Calculations on cubic PbRbI₃ (Pm-3m) with PET-MAD-S 1.6 (machine-learned potential) yield a ΔH_f of -1.2 eV per atom.
Calculations on Si₂GeN₄ (P2₁/m) with GFN1-xTB (tight binding) yield a reciprocal of the direction-averaged inverse hole effective mass of 2.071 m_0.
Calculations on ordered Mg₀.₅Cd₀.₅Ag (Fm-3m) with PET-OMAD-S (machine-learned potential) yield a lowest zone-centre optic mode frequency (negative when imaginary) of 92.28 cm-1.
Calculations on GeSc2Se2Te2 (I-4m2) (+1% biaxial strain in the (001) plane) with PET-OMat-S (machine-learned potential) yield a mean atomic volume of 27 Å3/atom.
With GLLB-SC, we obtain for ordered BeTe₀.₂₅Se₀.₇₅ (P-43m) an electron band mass of 0.33 m_0.
Calculations on ordered Sn₀.₅Ge₀.₅O₂ (Cmmm) (strained +1.5% in shear between [010] and [001]) with PBE+D3(BJ) yield a calculated direct band gap of 0.584 eV.
With DFT (PBEsol), we obtain for TaFeLaNaO₆ (F-43m) (remark: doubtful) a ρ_calc of 6.794 g cm⁻³, a mean distance to the closest neighbouring atom of 2.125 Å, an a of 7.849 Å and a ⟨d_NN⟩ (Na site, 12-fold coordination) of 2.775 Å.
With DFT (PBE), we obtain for ordered Mg₀.₅Zn₀.₅O (P4/nmm) a ΔH_f of -2.0 eV per atom.
With PET-OMat-S (machine-learned potential), we obtain for Au₃K₃Sb₂ (R-3m) (uniaxially strained by +1.5% along [0001], zero transverse strain) (remark: without LO-TO splitting) a highest optical phonon frequency at Γ of 178 cm-1.
Calculations on AlGe₂TaO₆ (P4/mmm) with DFT (PBEsol) yield an electron band mass of 0.24 m_0.
With DFT (PBEsol), we obtain for Zn₂CuMgO₄ (Cm) a calculated band gap of 0.0 eV.
Calculations on TiMo3S8 (P-6m2) with DFT (LDA) yield a density of states within about 0.4 eV of the Fermi energy of 0.130 states/eV per atom.
Calculations on a sheet of ordered WS₁.₅Se₀.₅ (+4% in-plane biaxial strain) with DFT (PBE) yield a mean distance to the closest neighbouring atom of 2.466 Å, a separation of the outermost nuclei along the surface normal of 3.217 Å, a shortest S–neighbor distance in the first coordination shell of 2.438 Å and a first-shell S bond distance (max.) of 2.457 Å.
Calculations on Ga₅In₅CoLa₂ (I-4m2) ((100)-plane biaxial strain: +0.5%) with DFT (PBE) yield a cell length c of 30.17 Å, a ρ_calc of 6.715 g cm⁻³, a mean distance to the closest neighbouring atom of 2.781 Å, a shortest In–neighbor distance in the first coordination shell of 2.800 Å, a first-shell In bond distance (max.) of 3.213 Å and an ε_zz (z normal to the (100) plane) of -0.390 %.
With DFT (PBEsol), we obtain for Zn2GeSiN4 (Pc) (+2% uniaxial strain along [001], other dimensions held) an electron band mass of 0.25 m_0.
Calculations on ordered InP₀.₅Sb₀.₅ (P-4m2) with DFT (LDA) yield a mean atomic volume of 29 Å3/atom.
Calculations on FeS (P6₃/mmc) with DFT (PBEsol) yield a magnetic moment of 0.1 μB per atom.
Calculations on C54-TiSi₂ (uniaxially strained by +1.5% along [100], zero transverse strain) with DFT (PBEsol) yield a density of states within about 0.2 eV of the Fermi energy of 0.377 states/eV per atom.
With DFT (LDA), we obtain for Fe3NiO4 (Pmmm) (+2% biaxial strain in the (001) plane, other dimensions held) (remark: doubtful) a density of states within about 0.2 eV of the Fermi energy of 0.802 states/eV per atom and a spin polarization near the Fermi level of -79.99 %.
Calculations on Al₂YLaO₆ (I-42m) (uniaxial strain ∥ [100]: +1.6%) with SCAN yield a calculated band gap of 4.2 eV.
Calculations on TaZr₂TiSi₄ (Pmm2) with RPBE yield a density of states within about 0.2 eV of the Fermi energy of 0.536 states/eV per atom.
Calculations on In₃Lu (Pm-3m) with CHGNet 0.3.0 (machine-learned potential) yield a lowest zone-centre optic mode frequency (negative when imaginary) of 33.32 cm-1.
Calculations on W₃TaS₆Te₂ (P3m1) (uniaxially strained by +1.5% along [1-100], zero transverse strain) with PBE+D3(BJ) yield an E_strain of 2.091 meV atom⁻¹ and a σ (uniaxial, tension positive) of 1.929 GPa.
Calculations on zinc-blende GaN (F-43m) with WC yield a mean atomic volume of 11 Å3/atom. In the lab, GaN (P63mc) shows a volume of 11.52 Å³/atom (diffraction).
With DFT (PBEsol), we obtain for PtCoFe₂ (Pmmm) a magnetic moment of 1.8 μB per atom.
With DFT (LDA), we obtain for CoCuSn2 (P-6m2) (-1% uniaxial strain along [11-20]) a density of states within about 0.2 eV of the Fermi energy of 0.715 states/eV per atom, an E_strain of 0.570 meV atom⁻¹ and a σ (uniaxial, tension positive) of -0.968 GPa.
With DFT (PBEsol), we obtain for Ga₂S₂Te (I4₁md) an a of 7.078 Å, a cell length c of 10.16 Å, a ρ_calc of 4.323 g cm⁻³, a mean distance to the closest neighbouring atom of 2.361 Å, a shortest S–neighbor distance in the first coordination shell of 2.311 Å and a first-shell S bond distance (max.) of 2.357 Å.
With MACE-MPA-0 (machine-learned potential), we obtain for MgEu₂O₃ (Immm) ((010)-plane biaxial strain: -0.8%) a mean atomic volume of 14 Å3/atom.
Calculations on MgSrF₄ (Cmc2₁) ((001)-plane biaxial strain: +2%) with PBE0@PBE yield a calculated direct band gap of 9.621 eV.
With Stillinger-Weber (force field), we obtain for Hg₆SSe₃Te₂ (P3m1) an elastic stiffness constant C44 of 15.82 GPa, a ν_VRH of 0.347, a longitudinal sound speed in the polycrystalline material of 2.956 km s⁻¹, a v_t (polycrystal) of 1.430 km s⁻¹ and a θ_D from the mean sound velocity of 155.2 K.
Calculations on SnPtAu₂O₄ (P-3m1) with DFT (PBE) yield a mean atomic volume of 15 Å3/atom.
Calculations on GaAl₃PAs₃ (Pmm2) with DFT (PBEsol) yield a ρ_calc of 3.799 g cm⁻³, a mean distance to the closest neighbouring atom of 2.414 Å, an a of 3.974 Å, a cell length b of 7.953 Å, a cell length c of 5.620 Å and a ⟨d_NN⟩ (Al site, 4-fold coordination) of 2.440 Å.